Simulation summary

| compound | space group | system | theory | cell volume per atom [A^3/atom] | measured |
|---|---|---|---|---|---|
| ZnO | F$\bar{4}$3m, #216 | +3% [001] uniaxial strain | r2SCAN | 11.9 | unstrained ZnO (P63mc): volume 11.90 Å³/atom (293 K, diffraction) |
| Ag2ZnSiTe4 | I-4 | - | PBEsol | 28.9 | - |
| Hf$_3$STe$_5$ | R3, #146 | - | rVV10 | 30.3 | - |
| BaS$_2$ | I4/mcm, #140 | +0.5% equibiaxial strain in (001) | vdW-DF2 | 29.8 | unstrained BaS2 (C2/c): volume 29.04 Å³/atom (diffraction) |